Simulation summary

Crystal, Space group, System, Theory, Room-temperature resistivity [μΩ-cm], observed
B2 PdCu, -, pressure: 20 GPa, PBEsol, 3.5, "PdCu (Pm-3m) at ambient pressure: resistivity = 5.48 μΩ cm (polycrystal, 295 K, resistometry)"
CsCl-type ruthenium aluminide, -, "[110], [001] shear strain component = +3%", PBEsol, 6.8, "unstrained RuAl (Pm-3m): resistivity = 14.3 μΩ cm (polycrystal, 300 K, van der Pauw)"
TaW2CN2, P-6m2, -, r2SCAN, 17.4, -
H-phase Ti2AlN, -, -, PBEsol, 18.1, "resistivity = 25 μΩ cm (MAX phase, 300 K, residual resistivity ratio 8.5)"
γ-molybdenum monocarbide, P-6m2, pressure: 20 GPa, PBEsol, 6.2, "MoC (fcc, Fm-3m) at ambient pressure: resistivity = 49 μΩ cm"
body-centered cubic molybdenum, -, "[110], [001] shear strain component = +1.5%", PBEsol, 5.3, unstrained Mo (Im-3m): resistivity = 5.2 μΩ cm (293 K)
hexagonal titanium diboride, -, -1.2% strain applied along the [1-100] axis, r2SCAN, 6.4, "unstrained TiB2 (P6/mmm): resistivity = 6.4 μΩ cm (single crystal, 298 K)"
PtAl, R-3m, -, PBEsol, 5.1, "PtAl (cubic chiral B20 (FeSi type), P213): resistivity = 51 μΩ cm (single crystal, 300 K, electrical transport)"
Pt7Cu, Fm-3m, -, PBEsol, 8.4, -
ordered Hf0.5Ti0.5N, P-6m2, -, PBEsol, 18.0, -
AlB2-type YB2, P6/mmm, -, PBEsol, 12.9, resistivity = 39 μΩ cm (300 K)
LaRu2Si2, I4/mmm, -, PBEsol, 15.4, -
ZrW3Al2C2, P3m1, -, PBEsol, 26.3, -
Ta, Im-3m, -1.5% biaxial strain in the (001) plane, PBEsol, 12.1, "unstrained Ta (bcc, Im-3m): resistivity = 12.45 μΩ cm (298 K)"
TiW2Al, P4/mmm, -, PBEsol, 17.6, -
MoP (molybdenum phosphide), P-6m2, +0.75% strain applied along the [1-100] axis, PBEsol, 10.3, -